formula; symmetry; case; theory; remark; result; experiment
Lu₄C₂TeSe; R3m; cell parameters taken from In₄C₂TeSe; r2SCAN+D3(BJ); -; calculated band gap 0.40 eV; -
La2ScAlO6; I4/m; +1.6% biaxial strain in the (001) plane; DFT (PBE); -; effective mass of electrons 0.73 m_e; -
θ-TaN; P-6m2; -2% biaxial strain in the (0001) plane; DFT (PBEsol); -; atomic volume 10.3 Å^3/atom; unstrained TaN (P-6m2): volume 10.78 Å³/atom (diffraction)
ReMoO₆; -; two-dimensional crystal; DFT (PBEsol); -; density of electronic states g(E) within roughly 0.2 eV on either side of the Fermi level 0.181 states/eV per atom; -
ZrTiO4; Cmmm; -1.5% uniaxial strain along [001]; GLLB-SC; -; calculated E_g^dir 4.550 eV; unstrained ZrTiO4 (alloy, Pbcn): band gap 3.65 eV (diffuse reflectance at room temperature)
CoCu; Imma; -; DFT (PBEsol); -; "density of electronic states g(E) within roughly 0.4 eV on either side of the Fermi level 0.974 states/eV per atom; spin polarization around the Fermi energy -65.27 %; maximum spin magnetic moment on a single atom 1.674 Bohr magnetons"; -
RbC8; P6/mmm; +3% biaxial strain in the (0001) plane, other dimensions held; CHGNet 0.3.0 (machine-learned potential); doubtful: it relaxed to a cell whose proportions differ from the given one's by over 8%; "strain energy E_s 40.65 meV atom⁻¹; average in-plane normal stress (+ tensile, − compressive) 15.73 GPa"; -
ordered In₂S₁.₅Se₁.₅; P2/m; -; optB88-vdW; doubtful: it includes the strain energy of another functional's geometry; enthalpy of formation -0.60 eV per atom; -
BaCoNiAs₂; I4̄m2; -; PW91; doubtful; maximum spin magnetic moment on a single atom 0.701 Bohr magnetons; -
tantala; Cmmm; -; DFT (PBE); without LO-TO splitting; highest optical phonon frequency at Γ 833 cm^-1; -
In4P3As; P3m1; -; GFN1-xTB (tight binding); -; C44 17.01 GPa; -
YZrNO₂; Pmma; -; DFT (PBEsol); -; effective mass of electrons 0.42 m_e; -